According to PBEsol, PtNiAl2 (P4/mmm) (remark: without LO-TO splitting) has a maximum zone-center phonon frequency (no LO-TO splitting) of 385 cm^-1.
At the GFN1-xTB (tight binding) level, anatase O$_{2}$Ti (I4$_{1}$/amd, No. 141) (+2.4% axial strain in the [001] direction) (remark: without LO-TO splitting) shows a maximum zone-center phonon frequency (no LO-TO splitting) of 543 cm^-1. In experiments on unstrained O2Ti (anatase, I41/amd), the highest zone-centre phonon is 639 cm⁻¹ (powder, Raman).
According to MACE-MPA-0 (machine-learned potential), As$_{3}$K$_{5}$Sr$_{2}$ (I4/mmm, No. 139) (remark: without LO-TO splitting) has a maximum zone-center phonon frequency (no LO-TO splitting) of 143 cm^-1.
According to PET-OMat-S (machine-learned potential), AlMo$_{6}$Pt (Pm-3, No. 200) (remark: without LO-TO splitting) has a maximum zone-center phonon frequency (no LO-TO splitting) of 333 cm^-1.
According to SCAN, AlSb (F-43m, No. 216) (biaxially strained by +2% in the (001) plane) (remark: without LO-TO splitting) has a maximum zone-center phonon frequency (no LO-TO splitting) of 313 cm^-1. Experimentally, unstrained AlSb (F-43m) has a highest zone-centre phonon of 319 cm⁻¹ (infrared reststrahlen reflectivity).
According to PBE+D3(BJ), In2SeS (Pm) (-1% uniaxial strain along [100]) (remark: without LO-TO splitting) has a maximum zone-center phonon frequency (no LO-TO splitting) of 284 cm^-1.
At the PBEsol level, monoclinic Ag$_{2}$CO$_{3}$ (biaxially strained by +1.5% in the (100) plane) (remark: without LO-TO splitting) shows a maximum zone-center phonon frequency (no LO-TO splitting) of 1489 cm^-1.
At the RPBE level, CuMnTe$_{2}$ (P-3m1, No. 164) (remark: without LO-TO splitting) shows a maximum zone-center phonon frequency (no LO-TO splitting) of 165 cm^-1.
At the r²SCAN+D3(BJ)-ATM level, In3GaAs3Bi (Amm2) (remark: without LO-TO splitting) shows a maximum zone-center phonon frequency (no LO-TO splitting) of 215 cm^-1.
At the AM05 level, Rb3K3Ag2O2 (P-4m2) (remark: without LO-TO splitting) shows a maximum zone-center phonon frequency (no LO-TO splitting) of 271 cm^-1.
According to SevenNet-0 (machine-learned potential), GeSi$_{3}$ (Imm2, No. 44) (biaxially strained by +1.5% in the (010) plane) (remark: without LO-TO splitting) has a maximum zone-center phonon frequency (no LO-TO splitting) of 389 cm^-1. As measured, Si0.75Ge0.25 (diamond-type random alloy, Fd-3m) has a highest zone-centre phonon of 502 cm⁻¹ (film, 300 K, Raman scattering).
According to PBE, AuCoSn$_{2}$ (P-3m1, No. 164) (remark: without LO-TO splitting) has a maximum zone-center phonon frequency (no LO-TO splitting) of 209 cm^-1.
At the r2SCAN level, GeO$_{8}$SiSn$_{2}$ (Cmm2, No. 35) (remark: without LO-TO splitting) shows a maximum zone-center phonon frequency (no LO-TO splitting) of 843 cm^-1.
According to PET-OMat-S (machine-learned potential), GaLi$_{2}$PTe (P4/mmm, No. 123) (remark: without LO-TO splitting) has a maximum zone-center phonon frequency (no LO-TO splitting) of 404 cm^-1.
At the r2SCAN level, hcp Mg (P63/mmc) (+1.5% biaxial strain in the (10-10) plane) (remark: without LO-TO splitting) shows a maximum zone-center phonon frequency (no LO-TO splitting) of 257 cm^-1. Experiment gives unstrained Mg (hcp, P63/mmc) a highest zone-centre phonon of 7.23 THz (290 K, Γ3+ mode, from force-constant fit to measured phonon data).
At the LAK level, HfN (Fm-3m, No. 225) (under an applied pressure of 9 GPa) (remark: without LO-TO splitting) shows a maximum zone-center phonon frequency (no LO-TO splitting) of 517 cm^-1.
According to r2SCAN, AlGaInN$_{3}$ (Cm, No. 8) (remark: without LO-TO splitting) has a maximum zone-center phonon frequency (no LO-TO splitting) of 706 cm^-1.
According to LDA, an atomically thin sheet of GeSe (uniaxially strained by +4.8% along a shortest lattice vector, transverse dimensions unchanged) (remark: without LO-TO splitting) has a maximum zone-center phonon frequency (no LO-TO splitting) of 244 cm^-1.
At the PBE level, low quartz (O$_{2}$Si) (biaxially strained by +1% in the (0001) plane) (remark: without LO-TO splitting) shows a maximum zone-center phonon frequency (no LO-TO splitting) of 1139 cm^-1. In the lab, unstrained O2Si (P3221) shows a highest zone-centre phonon of 1157 cm⁻¹ (1.5 K, infrared reflectivity fit).
At the rVV10 level, Ga$_{4}$S$_{2}$SeTe (P3m1, No. 156) (+1.5% biaxial strain parallel to (0001), zero out-of-plane strain) (remark: without LO-TO splitting) shows a maximum zone-center phonon frequency (no LO-TO splitting) of 291 cm^-1.
According to PBEsol, CsCl-type HgLi (uniaxially strained by +1.5% along [110], zero transverse strain) (remark: without LO-TO splitting) has a maximum zone-center phonon frequency (no LO-TO splitting) of 282 cm^-1.
According to r²SCAN+D3(BJ)-ATM, Al5GaP6 (P31m) (+1.6% biaxial strain in the (0001) plane) (remark: without LO-TO splitting) has a maximum zone-center phonon frequency (no LO-TO splitting) of 430 cm^-1.
At the r2SCAN level, Hf$_{2}$N (P4$_{2}$/mnm, No. 136) (remark: without LO-TO splitting) shows a maximum zone-center phonon frequency (no LO-TO splitting) of 565 cm^-1.
According to PET-OMAD-S (machine-learned potential), Al$_{3}$AsGa$_{3}$Sb$_{5}$ (P3m1, No. 156) (remark: without LO-TO splitting) has a maximum zone-center phonon frequency (no LO-TO splitting) of 346 cm^-1.